Calculated properties

Calculations on trigonal Li<sub>2</sub>NaH<sub>3</sub> [No. 164] (+1% [11-20] uniaxial strain) with GW (G0W0@PBE) yield a calculated E<sub>g</sub> of 5.80 eV. With DFT (LDA), we obtain for tetragonal RuTiSr<sub>2</sub>O<sub>6</sub> [No. 123] an enthalpy of formation of -2.88 eV per atom. With DFT-PBE, we obtain for orthorhombic LiK<sub>5</sub>S<sub>6</sub> [No. 38] an average volume per atom of 30.1 Å3/atom. With DFT-PBE, we obtain for rhombohedral ordered Sc<sub>0.5</sub>In<sub>0.5</sub>N [No. 160] a Debye temperature derived from elastic moduli of 406.9 K. Calculations on rhombohedral Al<sub>4</sub>PAs<sub>2</sub>Sb [No. 160] with DFT-PBEsol yield a lattice parameter a of 4.063 angstrom, a unit cell dimension c of 39.92 angstrom, a ρ<sub>calc</sub> of 3.584 g cm⁻³ and a mean nearest-neighbour distance of 2.453 angstrom. With BLYP, we obtain for hexagonal NiPtRh<sub>6</sub> [No. 187] (keeping the Co<sub>6</sub>PtNi lattice) a DOS near E<sub>F</sub> (about ±0.2 eV) of 1.506 states/eV per atom. With DFT-PBEsol, we obtain for tetragonal AlScInLaO<sub>6</sub> [No. 82] a m<sub>e</sub>* of 0.47 mₑ. Calculations on Td-WTe<sub>2</sub> (ε<sub>biax</sub> = -2.4% in the (001) plane) with r2SCAN+D3(BJ) yield a DOS near E<sub>F</sub> (about ±0.4 eV) of 0.199 states/eV per atom, a strain energy E<sub>s</sub> of 18.04 meV/atom and an avg. in-plane stress (+ = tension) of -4.804 GPa. Calculations on InCu7O4 [C2/m] (-3% biaxial strain in the (001) plane) with DFT (r2SCAN) yield a lattice parameter a of 6.164 angstrom, a lattice parameter b of 5.790 angstrom, a unit cell dimension c of 9.554 angstrom, a ρ<sub>calc</sub> of 6.174 g cm⁻³, a mean nearest-neighbour distance of 1.884 angstrom and a shortest Cu–neighbor distance in the first coordination shell of 1.818 angstrom. Calculations on Pb2FeAsO6 [Fm-3m] (at 5 GPa) with DFT-PBEsol yield a lattice parameter a of 7.699 angstrom, a ρ<sub>calc</sub> of 9.331 g cm⁻³, a mean nearest-neighbour distance of 2.041 angstrom and an average distance from the As site to its 6 nearest neighbors of 1.852 angstrom. With DFT-PBEsol, we obtain for tetragonal TiZrPb<sub>2</sub>O<sub>6</sub> [No. 87] an average volume per atom of 13.0 Å3/atom. Experiment gives ZrSi (Pnma) a volume of 17.41 Å³/atom (diffraction). With DFT-PBEsol, we obtain for alpha-ZrSi an average volume per atom of 17.3 Å3/atom.